Task: estimate the r2SCAN result for orthorhombic MgSO₄ (No. 31).
Answer: volume 11 Å³ per atom
Experiment gives MgSO4 (Pnma) a volume of 11.30 Å³/atom (4 K, diffraction).

Task: estimate the r2SCAN+rVV10 result for Tl2CeAg2Se4 (C2/m).
Answer: volume 26 Å³ per atom

Q: What does r2SCAN give for cubic WV₆Si (No. 200)?
A: The volume is 13 Å³ per atom.

Q: What does r2SCAN give for orthorhombic Al₂AuZr (No. 63)?
A: The volume is 18 Å³ per atom.

Q: What does r2SCAN give for tetragonal Al₂Ag (No. 129)?
A: The volume is 16 Å³ per atom.

Q: What does r2SCAN+U+rVV10 give for monoclinic MnGdCl₆ (No. 5)?
A: The volume is 26 Å³ per atom.

Task: estimate the r2SCAN+rVV10 result for RbFeCrTe3 (P21/m).
Answer: volume 30 Å³ per atom

Q: What does r2SCAN give for monoclinic Ca₄PS₂Br (No. 10)?
A: The volume is 25 Å³ per atom.

Task: estimate the r2SCAN result for cubic GaCuLaCa (No. 216).
Answer: volume 25 Å³ per atom

Q: What does r2SCAN give for HfZr3Si2 (Fmm2)?
A: The volume is 19 Å³ per atom.

Q: What does r2SCAN give for orthorhombic Ga₈Co₃Sc₃ (No. 71)?
A: The volume is 16 Å³ per atom.

Task: estimate the r2SCAN+rVV10 result for FrRb4I5 (R-3m).
Answer: volume 51 Å³ per atom

Q: What does r2SCAN give for orthorhombic NiCrP₂ (No. 26)?
A: The volume is 12 Å³ per atom.

Task: estimate the r2SCAN+rVV10 result for monoclinic Ca₂BaGeBr₈ (No. 10).
Answer: volume 34 Å³ per atom

Task: estimate the r2SCAN result for orthorhombic CuBaSi₂As₃ (No. 62).
Answer: volume 23 Å³ per atom

Q: What does r2SCAN give for orthorhombic ZnTi (No. 51)?
A: The volume is 15 Å³ per atom.

Q: What does r2SCAN+rVV10 give for AsOCl (C2)?
A: The volume is 21 Å³ per atom.

Task: estimate the r2SCAN result for tetragonal ordered CuGe₀.₅Si₀.₅As₂ (No. 82).
Answer: volume 21 Å³ per atom

Q: What does r2SCAN give for G-phase Fe₁₆Ta₆Si₇?
A: The volume is 13 Å³ per atom.

Q: What does r2SCAN+U give for double perovskite Sr2FeIrO6 (C2/m)?
A: The volume is 12 Å³ per atom.

Q: What does r2SCAN give for MoNi3Pd3 (P63/m)?
A: The volume is 13 Å³ per atom.

Task: estimate the r2SCAN result for Cr3MnAs4 (P2/m).
Answer: volume 17 Å³ per atom

Task: estimate the r2SCAN result for beta-USi₂ (No. 191).
Answer: volume 19 Å³ per atom
Experimentally, it has a volume of 20.08 Å³/atom (diffraction).

Task: estimate the r2SCAN result for Ag3SF (P21/c).
Answer: volume 17 Å³ per atom

Q: What does r2SCAN give for Hg2MoO3(SeO3) (Pbcm)?
A: The volume is 16 Å³ per atom.

Q: What does r2SCAN give for monoclinic Na₃TlP₂O₈ (No. 12)?
A: The volume is 12 Å³ per atom.

Q: What does r2SCAN give for tetragonal YSbO₄ (No. 88)?
A: The volume is 13 Å³ per atom.

Task: estimate the r2SCAN+rVV10 result for C18H17FN2O (P-1).
Answer: volume 9 Å³ per atom

Q: What does r2SCAN+rVV10 give for C13H24OS2 (P21)?
A: The volume is 8 Å³ per atom.

Q: What does r2SCAN give for cubic GaMnNi₂ (No. 225)?
A: The volume is 12 Å³ per atom.

Q: What does r2SCAN+rVV10 give for rhombohedral Tl₅Na₃I₈ (No. 166)?
A: The volume is 39 Å³ per atom.

Q: What does r2SCAN+rVV10 give for AcIBrF (R3m)?
A: The volume is 31 Å³ per atom.